With hybrid DFT (HSE06), we obtain for CsIF<sub>4</sub> (I4/mcm, #140) a magnetic moment of 0.0 μB/atom.
With r²SCAN+rVV10, we obtain for Nb<sub>2</sub>Cs<sub>4</sub>O<sub>7</sub> (P-3m1, #164) a magnetic moment of 0.0 μB/atom.
With DFT (r2SCAN), we obtain for Fe<sub>8</sub>TaHf<sub>3</sub> (P3m1, #156) a magnetic moment of 1.3 μB/atom.
With DFT (r2SCAN), we obtain for U<sub>3</sub>As<sub>2</sub>N<sub>3</sub> (P3m1, #156) (remark: the magnetic order is undecided) a magnetic moment of 0.0 μB/atom.
With r²SCAN+U, we obtain for Cr<sub>3</sub>CoLi<sub>4</sub>O<sub>8</sub> (P2/m, #10) a magnetic moment of 0.0 μB/atom.
Calculations on Zn<sub>14</sub>Co<sub>3</sub>Y<sub>2</sub> (R-3m, #166) with DFT (r2SCAN) yield a magnetic moment of 0.0 μB/atom.
Calculations on MnRb<sub>4</sub>Se<sub>3</sub> (Cc, #9) with DFT (PBE) yield a magnetic moment of 0.0 μB/atom.
With DFT (r2SCAN), we obtain for NaRb<sub>2</sub>SbF<sub>6</sub> (Fm-3m, #225) a magnetic moment of 0.0 μB/atom.
Calculations on Y<sub>2</sub>Te<sub>3</sub> (Fddd, #70) with DFT (PBE) yield a magnetic moment of 0.0 μB/atom.
Calculations on Al<sub>2</sub>TlCsO<sub>4</sub> (Pmc2<sub>1</sub>, #26) with DFT (r2SCAN) yield a magnetic moment of 0.0 μB/atom.
With DFT (r2SCAN), we obtain for EuIr4Ge2 (Cmmm) a magnetic moment of 1.0 μB/atom.
With HSEsol, we obtain for MgBaTe<sub>2</sub> (P2/m, #10) a magnetic moment of 0.0 μB/atom.
Calculations on Au<sub>2</sub>Mg<sub>2</sub>Cs (I4/mmm, #139) with DFT (PBE) yield a magnetic moment of 0.0 μB/atom.
Calculations on Na<sub>3</sub>Rb<sub>2</sub>CsP<sub>2</sub> (P3m1, #156) with LAK yield a magnetic moment of 0.0 μB/atom.
With DFT (r2SCAN), we obtain for Au<sub>5</sub>Eu (P6/mmm, #191) a magnetic moment of 1.2 μB/atom. As measured, Au5Eu (P6/mmm) has a saturation moment per atom of 1.167 μB (single crystal, 2 K, saturation magnetisation).
Calculations on Cs8Fe2O3Se4 (P-3m1) with r²SCAN+rVV10 yield a magnetic moment of 0.0 μB/atom.